DFT results

BaCuAs2 (Cmcm) (on the lattice of BaPdAs2) was studied in MVS, where its electronic DOS in a window of about ±0.2 eV centered on the Fermi energy equals 0.281 states/eV per atom. SrY2Ag2Au (I4mm, no. 107) was studied in MACE-MPA-0 (machine-learned potential), where its c44 equals 24.01 GPa, its highest Gamma-point phonon wavenumber of the calculated cell equals 130.2 1/cm, its Poisson's ratio (Hill) equals 0.285, its longitudinal sound velocity v_l (polycrystalline) equals 3.343 km/s, its speed of sound (shear waves, polycrystal) equals 1.833 km/s and its Debye temperature from elastic constants equals 206.0 K. Within DFT (r2SCAN), Zn2Sn2As3Sb (C2, no. 5) ((001)-plane biaxial strain: -0.8%) is found to have a softest optical mode frequency at q = 0 (negative if unstable) of 59.22 1/cm. Within optPBE-vdW, Mo2IrNi (Pmmm, no. 47) is found to have an atomic volume of 14.3 Å³ per atom. Au2CaSnSe2Te2 (C2, no. 5) was studied in DFT (PBEsol), where its Debye temperature from elastic constants equals 122.4 K. Within hybrid DFT (HSE06), Ca2SnPb3Te6 (C2, no. 5) is found to have a ρ of 6.514 g/cc, a mean distance to the closest neighbouring atom of 3.200 Å, a cell length a of 7.902 Å, a b of 13.73 Å, a c of 7.902 Å and a conventional unit-cell parameter β of 109.4 deg. Within PET-MAD-S 1.6 (machine-learned potential), Hf4PtPd (P4/mmm, no. 123) is found to have a formation energy from the elements of -0.64 eV per atom. Within hybrid DFT (HSE06), Pd3Zn (P-6m2, no. 187) is found to have an electronic DOS in a window of about ±0.2 eV centered on the Fermi energy of 0.400 states/eV per atom and a Fermi-surface average of v_F of 6.615 10⁵ m/s. AlMoSiN (P63mc, no. 186) was studied in MACE-MPA-0 (machine-learned potential) (remark: without LO-TO splitting), where its highest-frequency Γ mode without LO–TO splitting equals 524 1/cm. RbTl2NbSe4 (I-42m) was studied in DFT (r2SCAN), where its formation energy from the elements equals -0.92 eV per atom. Within HSE06+BSE, PNO (I212121) is found to have an exciton binding energy (lowest direct state) of 0.994 eV, an energy of the lowest optically active exciton of 6.220 eV and an index of refraction at 589 nm (excitons included) of 1.859. TiRhCuAl (F-43m, no. 216) was studied in DFT (r2SCAN), where its atomic volume equals 13.8 Å³ per atom. L12-ordered Au3Cu (+3.6% [110]/[001] shear strain) was studied in hybrid DFT (HSE06) (remark: without LO-TO splitting), where its highest-frequency Γ mode without LO–TO splitting equals 161 1/cm. Within DFT (r2SCAN), InAl2P2Bi (Cm, no. 8) (remark: without LO-TO splitting) is found to have a highest-frequency Γ mode without LO–TO splitting of 433 1/cm. In3BP3As (Amm2, no. 38) was studied in PET-MAD-S 1.6 (machine-learned potential) (remark: without LO-TO splitting), where its highest-frequency Γ mode without LO–TO splitting equals 585 1/cm. In experiments on TiC (Fm-3m), the shear modulus is 182 GPa (cubic, 293 K, polycrystal average from single-crystal data), the Young's modulus is 450 GPa (refractory fibre), the Poisson's ratio is 0.19 (bulk value) and the longitudinal speed of sound is 10.09 km/s (ceramic, 96% dense, pulse-echo ultrasonic). rock-salt titanium monocarbide (Fm-3m, no. 225) was studied in DFT (r2SCAN), where its electronic DOS in a window of about ±0.4 eV centered on the Fermi energy equals 0.138 states/eV per atom, its Voigt–Reuss–Hill shear modulus equals 191.3 GPa, its modulus of elasticity (Hill average) equals 461.6 GPa, its highest Gamma-point phonon wavenumber of the calculated cell equals 702.7 1/cm, its Poisson's ratio (Hill) equals 0.207 and its longitudinal sound velocity v_l (polycrystalline) equals 10.29 km/s. Within DFT (r2SCAN), GaAl2PAs2 (I-4m2, no. 119) ((001)-plane biaxial strain: +3.6%) is found to have an atomic volume of 22.8 Å³ per atom. iron monosilicide (FeSi) (Pm-3m, no. 221) ((110)-plane biaxial strain: -1%) was studied in HSE12s, where its strain energy equals 3.157 meV per atom and its average in-plane stress (tensile positive) equals -5.274 GPa. RbPS2 (Cc, no. 9) was studied in optPBE-vdW, where its atomic volume equals 30.5 Å³ per atom. Experiment gives Ga2S3 (Cc) at ambient pressure a volume of 21.34 Å³/atom (294 K, diffraction). Within PET-MAD-S 1.6 (machine-learned potential), monoclinic Ga2S3 (Cc) (at 4 GPa) is found to have an atomic volume of 20.1 Å³ per atom. Within DFT (LDA), B2NP (P-4m2, no. 115) (remark: doubtful: it includes the strain energy of another functional's geometry) is found to have a formation energy from the elements of -0.62 eV per atom. Within DFT (r2SCAN), Pd9AlSn2 (P-3m1, no. 164) is found to have an electronic DOS in a window of about ±0.4 eV centered on the Fermi energy of 0.583 states/eV per atom, a highest Gamma-point phonon wavenumber of the calculated cell of 216.8 1/cm and a mixing enthalpy with respect to Pm-3m Pd3Sn and Pm-3m Pd3Al of 10.80 meV per atom. Lu2Cu2S2TeSe (Cm, no. 8) was studied in MACE-MPA-0 (machine-learned potential), where its Voigt–Reuss–Hill shear modulus equals 26.39 GPa, its modulus of elasticity (Hill average) equals 67.22 GPa, its Poisson's ratio (Hill) equals 0.274, its longitudinal sound velocity v_l (polycrystalline) equals 3.524 km/s, its speed of sound (shear waves, polycrystal) equals 1.968 km/s and its Debye temperature from elastic constants equals 230.1 K. Experimentally, Mg2GeO4 (spinel, Fd-3m) has an optical gap of 5.1 eV (film, spectroscopic ellipsometry). Within mBJ, Mg2GeO4 (Fd-3m) (+2.4% uniaxial strain along [001]) is found to have a theoretical min. direct gap of 5.279 eV. BeHg4S4Se (R3m) was studied in MACE-MPA-0 (machine-learned potential), where its atomic volume equals 25.1 Å³ per atom. Within HSE06+D3, Ag2HfBr6 (P-31m, no. 162) is found to have an atomic volume of 30.2 Å³ per atom. InGa4Sb5 (Imm2, no. 44) was studied in GAM, where its formation energy from the elements equals -0.15 eV per atom. LaYV2O8 (I-4, no. 82) was studied in PET-OMAD-S (machine-learned potential), where its atomic volume equals 12.5 Å³ per atom. HfZrSe2Te2 (P-3m1, no. 164) (+1% equibiaxial strain in (0001), other strain components zero) was studied in r2SCAN+D3(BJ) (remark: without LO-TO splitting), where its highest-frequency Γ mode without LO–TO splitting equals 230 1/cm. Within MACE-MPA-0 (machine-learned potential), WMoIrAl (F-43m, no. 216) is found to have a compression modulus of 311 GPa. Within SOGGA, B20 RuGe (P213, no. 198) ([001] axis strained uniaxially by -3%) is found to have an atomic volume of 13.8 Å³ per atom. Ga6AlAsSb6 (Imm2, no. 44) was studied in PET-OMAD-S (machine-learned potential), where its softest optical mode frequency at q = 0 (negative if unstable) equals 36.42 1/cm.